r2SCAN+D3(BJ) gives the (100) surface plane of SnTi3 [I4/mmm] (4.0 Å thick) a work function φ of 3.96 eV. HSE predicts that the (100) surface plane of Al3Co [P42/mnm] (12.4 Å thick) (remark: doubtful: it includes the strain energy of another functional's geometry) has a surface formation energy of 2.13 J/m2. r²SCAN predicts that a P-for-S substitution (P_S) (next to 3 In and 1 Mg) in In4MnMgS8 [R3m] (1-in-16 replacement) (remark: not the ground state) has a substitution energy of 2.40 eV. HSEsol gives an Ag-for-Ni substitution (Ag_Ni) in Ni2Mg [Fd-3m] (1-in-16 replacement) a density of electronic states g(E) within roughly 0.4 eV on either side of the Fermi level of 0.599 states/eV per atom. r²SCAN predicts that the (110) surface plane of Ga2CaSr [Amm2] (9.1 Å thick) has a work function φ of 3.02 eV. r²SCAN predicts that the neutral Zr vacancy (V_Zr) (next to 1 Hf, 12 Zn and 3 Zr) in Zn8NbZr2Hf [Cm] (pure-element reservoirs, 36-atom supercell) has a defect formation energy of 1.64 eV. GGA-PBEsol predicts that a Ti-for-Ir substitution (Ti_Ir) in A15 IrCr3 (1-in-8 replacement) has a density of electronic states g(E) within roughly 0.4 eV on either side of the Fermi level of 1.249 states/eV per atom. r²SCAN predicts that the (11-20) surface of SrCaNiZn [R3m] (8.3 Å film) has a work function φ of 2.90 eV. r²SCAN gives the (110) surface of Zr2VN2 [C2/m] (4.1 Å film) a mean nearest-neighbour distance of 2.004 Å, a slab thickness between the outermost nuclei of 3.529 Å and a minimum atomic pair distance r_min of 1.920 Å. MGGAC predicts that hcp Co has a density of electronic states g(E) within roughly 0.4 eV on either side of the Fermi level of 0.878 states/eV per atom, a spin polarisation near the Fermi level of -68.63 % and a maximum atom-resolved spin moment of 1.847 Bohr magnetons. Measurements on it find an ordered moment of 1.71 μB (powder, for Co). GGA-PBEsol predicts that the (100) surface of SrMnNiAs2 [I-4m2] (6.0 Å film) has a magnetic moment of 0.49 μ_B/atom. GGA-PBEsol gives Ni5Pt4 [I4/mmm] (remark: without LO-TO splitting) a top zone-centre optical mode of 257 1/cm. HSE gives Sn2Ca6NF [I4/mmm] a calculated max. energy gap near EF of 0.621 eV and a calculated HOMO-LUMO energy gap ΔEHL of 0.621 eV. SCAN+rVV10 gives the (110) surface plane of SnRuSc2 [P4/mmm] (4.5 Å thick) (remark: doubtful: it includes the strain energy of another functional's geometry) a surface formation energy of 1.56 J/m2. GGA-PBEsol gives the (100) surface plane of NiPtCoFe [I-4m2] (7.3 Å thick) a density of electronic states g(E) within roughly 0.2 eV on either side of the Fermi level of 1.067 states/eV per atom, a spin polarisation near the Fermi level of -57.22 % and a maximum atom-resolved spin moment of 3.046 Bohr magnetons. GGA-PBEsol predicts that a neutral Si vacancy (site 2 of 2) in SnGe5Si2 [Pm] (32-atom cell, from the pure elements) has a defect formation energy of 1.41 eV. r2SCAN+rVV10 predicts that CrNaCs2F6 [Fm-3m] has a magnetic moment of 0.30 μ_B/atom. HSE predicts that Zr10Ti2PdIn3 [Pmm2] (far pair) has a density of electronic states g(E) within roughly 0.4 eV on either side of the Fermi level of 0.842 states/eV per atom. HSEsol gives a (100)-oriented film of Ta4N5 (~14 Å thick, outermost N replaced by C) a density of electronic states g(E) within roughly 0.2 eV on either side of the Fermi level of 0.210 states/eV per atom. LDA gives the (100) surface plane of Cu2BeBr4 [I-42m] (11.2 Å thick) (remark: doubtful: it includes the strain energy of another functional's geometry) a surface formation energy of 0.21 J/m2. r²SCAN gives a P-for-S substitution (P_S) (next to 2 Ca and 4 Sn) in Sn3CaS4 [Cmmm] (1-in-16 replacement) (remark: doubtful: the cells may differ in a second way, such as a distortion that only some of them made, so their differences needn't come from the stated change) a length of lattice vector a of 8.330 Å and a per-atom volume change ΔV/V0 of 0.359 %. r²SCAN predicts that a Lu-for-Cd substitution (Lu_Cd) in stannite CdCu2GeTe4 (1-in-4 replacement) has a calculated max. energy gap near EF of 0.302 eV and a calculated HOMO-LUMO energy gap ΔEHL of 0.000 eV. MVS gives a Bi-for-Se substitution (Bi_Se) (site 2 of 4) in Zn7S3Se4 [R3m] (1-in-12 replacement) a maximum atom-resolved spin moment of 0.361 Bohr magnetons. GGA-PBEsol predicts that Mg substituting for Si in Fe5B2Si [I4/mcm] (1 in 4) (remark: doubtful: it relaxed to a cell whose proportions differ from the given one's by over 8%) has a substitution energy of 3.28 eV. r²SCAN gives Zn4Y3Mg [R-3m] a density of electronic states g(E) within roughly 0.4 eV on either side of the Fermi level of 0.566 states/eV per atom. GGA-PBEsol gives CdZnTe2 [Cm] a calculated Eg of 0.75 eV. HSE predicts that O substituting for F in KFeF3 [Pm-3m] (4.17% O) has a density of electronic states g(E) within roughly 0.4 eV on either side of the Fermi level of 0.124 states/eV per atom, a spin polarisation near the Fermi level of -99.99 %, a total magnetization of the cell of 33 Bohr magnetons and a maximum atom-resolved spin moment of 3.794 Bohr magnetons. HSE predicts that hcp Ag has a density of electronic states g(E) within roughly 0.4 eV on either side of the Fermi level of 0.239 states/eV per atom. r2SCAN+rVV10 gives a neutral Ag vacancy (next to 11 Ag and 1 Pd) in PdAg8 [I4/mmm] (27-atom cell, Pd-rich) a defect formation energy of 1.05 eV. HSE predicts that Ag4Al3 [C2/m] has a density of electronic states g(E) within roughly 0.2 eV on either side of the Fermi level of 0.253 states/eV per atom. TM predicts that the (11-20) surface plane of SnGaTi4 [P-6m2] (4.6 Å thick) (remark: doubtful: it includes the strain energy of another functional's geometry) has a surface formation energy of 1.87 J/m2. GGA-PBEsol predicts that the (11-20) surface of Ba2Zn2SiSn [P-6m2] (4.5 Å film) has an electron affinity χ of 2.64 eV.